Simulation summary

Ca2Ni2O5 (Pbam, no. 55) / r2SCAN+U / ρ_calc 4.60 g cm⁻³ / ΔE vs. competing phases 96 meV atom⁻¹ / DOS at EF 0.25 per eV per atom
rutile MnO2 / r2SCAN+U / μ₀M (noncollinearity allowed) 0.00 T / net magnetic moment per magnetic atom with unconstrained spin directions 0.00 μ_B
NaBeAsO4 (I-4, no. 82) / r²SCAN / volume 12.0 Å³ per atom
La2GeI2 (R-3m) / optB86b-vdW / energy cost of exfoliation per unit area (ΔE_exf) 15.6 meV/Å^2
LiMn3O6 (Immm, no. 71) / r²SCAN / heat of formation -2.02 eV atom⁻¹
NaLi2LuP2 (P-3m1, no. 164) / r²SCAN / bulk modulus K 43 GPa
Al5CrO8(OH)2 (P1, no. 1) / r2SCAN+U / computed E_gap 3.88 eV
LiNiVF7 (C2, no. 5), element: Li / PBE+U / average binding energy of the Li atoms 4.83 eV atom⁻¹ / V_avg for 100% Li extraction 4.83 V / relative volume increase over the lattice with all lithium extracted -8.9 %
MgMnO3 (R-3) / r2SCAN+U / volume 9.7 Å³ per atom
BaSrPdH4 (Pnma, no. 62) / r²SCAN / heat of formation -0.63 eV atom⁻¹
ScHfSi2 (Amm2, no. 38) / r²SCAN / volume 17.4 Å³ per atom
EuAuSi (P-6m2, no. 187) / r²SCAN / bulk modulus K 73 GPa
Li7Pb2 (P-3m1, no. 164) / r²SCAN / ρ_calc 4.63 g cm⁻³ / ΔE vs. competing phases -7 meV atom⁻¹ / cohesive energy (E_coh) 2.23 eV atom⁻¹ / DOS at EF 0.22 per eV per atom; vs measured: Li7Pb2 (P321): density 4.6 g/cm³
Cs2Ag2ZrTe4 (C222, no. 21) / GGA-PBE / volume 38.3 Å³ per atom; vs measured: volume 35.74 Å³/atom (diffraction)
LiCaNiF6 (C2/c, no. 15) / r²SCAN / volume 11.9 Å³ per atom
CrRuP (Pnma, no. 62) / LDA / volume 12.3 Å³ per atom
MnF3 (C2/c, no. 15) / spin-polarised G0W0@HSE06 / energy of the lowest unoccupied d state relative to the CBM (G0W0 on HSE06) 0.00 eV
RbKCrO4 (P3m1) / r²SCAN / net magnetization 0.00 Bohr magnetons per atom
Na2Fe3O6 (P-1, no. 2) / r²SCAN / volume 11.3 Å³ per atom
Au3Tl2Te2 (R-3m, no. 166) / r2SCAN+rVV10 / ρ_calc 10.97 g cm⁻³ / ΔE vs. competing phases 51 meV atom⁻¹ / cohesive energy (E_coh) 3.15 eV atom⁻¹ / DOS at EF 0.22 per eV per atom
YIrB (P6_3/mmc, no. 194) / r²SCAN / volume 16.5 Å³ per atom
NaInPb2 (P4/mmm) / r²SCAN / net magnetization 0.00 Bohr magnetons per atom
Ti4CuAl8 (Cmmm, no. 65) / r²SCAN / net magnetization 0.00 Bohr magnetons per atom
ThCo2Si2 (I4/mmm) / r²SCAN / largest site-resolved magnetic moment 0.82 μ_B / spontaneous magnetization 0.22 T / unsigned degree of spin polarisation at EF 12 %
CaN2 (I4/mmm, no. 139) / r2SCANh / net magnetization 0.00 Bohr magnetons per atom
hexagonal close-packed Ti / GGA-PBE / modulus of rigidity 48 GPa / elastic modulus (E) 125 GPa; vs measured: shear modulus 44 GPa (alpha, hcp, commercially pure), Young's modulus 105 GPa (293 K)
K2S2O7 (Imm2, no. 44) / r²SCAN / ρ_calc 2.36 g cm⁻³ / ΔE vs. competing phases 61 meV atom⁻¹ / cohesive energy (E_coh) 4.22 eV atom⁻¹; vs measured: K2S2O7 (C2/c): density 2.512 g/cm³ (298 K)
CdMn2Cl6 (Pnnm, no. 58) / r2SCAN+U / largest site-resolved magnetic moment 4.50 μ_B / spontaneous magnetization 0.00 T / E(lowest non-FM order) − E(FM) -14 meV per magnetic atom
PaIrSn (F-43m, no. 216) / r2SCAN+rVV10 / heat of formation -0.73 eV atom⁻¹
CsGa3As2S2 (I-4m2, no. 119) / r2SCAN+rVV10 / net magnetization 0.00 Bohr magnetons per atom
RbPbCl3 (Pnma, no. 62) / r2SCAN+rVV10 / volume 30.1 Å³ per atom
KGaH4 (Pnma) / derived from the RPA on formation and cohesion (on PBEsol's orbitals) / formation energy per hydrogen atom in the random phase approximation -0.32 eV